* Cu₆AsSe (P4mm): r²SCAN+D4 bulk modulus K 54 GPa
* TcGe (P213): r²SCAN spin polarization of the current (negative for minority spin) 0.00 %, minimum plasma frequency over all directions 2.91 eV, ωp (maximum over directions) 2.91 eV, resistivity–mean free path product 15.5 10⁻¹⁶ Ω m², ρ × λ (best axis) 15.5 10⁻¹⁶ Ω m², ρ × λ (worst-case axis) 15.5 10⁻¹⁶ Ω m²
* NiNb₄Te₄ (Pbam): r²SCAN+rVV10, from the Fermi surface average plasma frequency 1.79 eV
* Dy7ScMo6O30 (R-3), no spin: r²SCAN+U bulk modulus K 156 GPa
* SrCaZn₂O₄ (P2₁/c): r²SCAN bulk modulus K 82 GPa
* CsBa3Ca4 (P4/mmm): r²SCAN √⟨v_F²⟩ 2.80 10⁵ m/s, a-axis plasma energy ħω_p 1.78 eV, b-axis plasma frequency 1.78 eV, ωp,c 1.20 eV
* CsBe₂I₅ (P31m): r²SCAN formation energy -0.96 eV atom⁻¹
* AgAlS₂ (R3m): r²SCAN+rVV10 volume per atom 18.2 Å³ per atom [measured: AgAlS2 (P3m1): volume 18.14 Å³/atom (diffraction)]
* Cs₂CuTaSe₄ (Fddd): HSE calculated smallest valence-to-conduction band separation at the same k-point 2.91 eV
* NpWO₆ (P4): r²SCAN+U shear modulus μ 65 GPa, modulus of elasticity 148 GPa
* AgSbS₂(011̄2) (R3̄): r²SCAN+rVV10 E_surf 0.38 J/m²
* TiPt4Zn2Al (P4/mmm), gap: HSE06: Meep, on PBEsol reticle-induced offset in best focus between two pitches 8.3 nm, image contrast of the mask's dense lines 94.8 %
* brookite TiO₂, gap: HSE06, wavelength: 589, thickness: 500: r²SCAN with independent particles and HSE06's gap, at long wavelengths n(0) (IPA) 2.37, static birefringence Δn (IPA) 0.080 [measured: refractive index 2.58 (brookite), size of the birefringence 0.12 (brookite)]
* Be₂Si₃CN₄ (I4̄m2): HSE calculated smallest valence-to-conduction band separation at the same k-point 3.63 eV, volumetric mass density 3.28 g/cm³, ΔE vs. competing phases 40 meV/atom
* RbTlCu2Ge2S6 (P4cc), (210) surface: r²SCAN (remark: perhaps lowered by a distortion) E_surf 0.26 J/m²
* Be₆B₂S(0 3 1) (Immm): r²SCAN electron work function 3.54 eV
* NaFeO₂ (R3̄m), temperature: 300: Boltzmann equation in PET-OMat, on a structure that the potential relaxed and DFT didn't direction-averaged lattice thermal conductivity at 300 K from the phonon BTE with a machine-learning interatomic potential 10.88 W/m·K, largest eigenvalue of the κl tensor at 300 K (MLIP + BTE) 13.21 W/m·K, smallest principal value of the MLIP-based BTE lattice thermal conductivity tensor at 300 K 6.20 W/m·K, lattice thermal conductivity anisotropy ratio κ_max/κ_min at 300 K (BTE, machine-learned potential) 2.13, directionally averaged lattice thermal conductivity κL of the isotopically pure crystal at 300 K from the phonon BTE with an ML potential 10.90 W/m·K, mode-averaged relative phonon linewidth ⟨Γ/ω⟩ (MLFF + BTE, 300 K) 2.42 %
* InSb-I: r²SCAN+rVV10 bulk modulus K 46 GPa [measured: bulk modulus 47 GPa (zincblende)]
* GaGeSe (P6₃mc): r²SCAN+D4 net magnetic moment μ 0.00 μ_B/atom
* PtGeO4 (P2/m): r²SCAN volume per atom 10.1 Å³ per atom
* Ba₂HfTe₂Se₂(1 0 1) (Pbam): r²SCAN+rVV10 E_surf 0.54 J/m²
* CuPt₃O₆ (Cmmm): r²SCAN+U volume per atom 11.2 Å³ per atom
* NiO2 (Pnnm): r²SCAN+U formation energy -0.79 eV atom⁻¹
* SrBi₂O₄(1 0 0) (C2/m): r²SCAN+rVV10 E_surf 0.18 J/m²
* ZnAu2SiTe4 (I-4): HSE volume per atom 29.3 Å³ per atom
* Mg₂Si₅O₁₂ (Pmma): r²SCAN volumetric mass density 2.29 g/cm³, cohesive energy 6.21 eV atom⁻¹
* Cu₂BeGeTe₄ (I4̄): AMSET without the carriers' screening of phonons (r²SCAN's bands fitted to HSE06's, with spin-orbit coupling) μn at 300 K from AMSET 861 cm2/V·s, S (AMSET, ne = 10¹⁹ cm⁻³, T = 300 K) -244 uV/K, AMSET-calculated n-type mobility at 300 K along the axis with the second-highest mobility 823 cm2/V·s, Fröhlich scattering rate for electrons in the pristine material at 300 K 5.3 per ps, relative contribution of polar optical phonons to electron scattering in the pure crystal at 300 K 80 %, σ (AMSET, ne = 10¹⁹ cm⁻³, T = 300 K) 505 S/cm
* FeRuP₈ (C2): r²SCAN shear modulus μ 123 GPa, modulus of elasticity 289 GPa
* ZnSb₂ (P4₁2₁2), temperature: 300: r²SCAN+rVV10 κL along c at 300 K (r2SCAN-BTE) 5.07 W/m·K
* TiRhBe₂ (Fm3̄m): r²SCAN volume per atom 11.3 Å³ per atom
* Ir₄Si (Cmmm): r²SCAN shear modulus μ 124 GPa, modulus of elasticity 327 GPa
* VO (P63/mmc), temperature: 300: r²SCAN+U four-phonon contribution to the total scattering rate of heat-carrying phonons at 300 K (BTE, r2SCAN+U) 8.4 %, Λ50 (r2SCAN+U phonon BTE, 300 K) 117.8 nm, r2SCAN+U isotope effect P = κ_pure/κ_nat − 1 on the lattice thermal conductivity at 300 K 0.1 %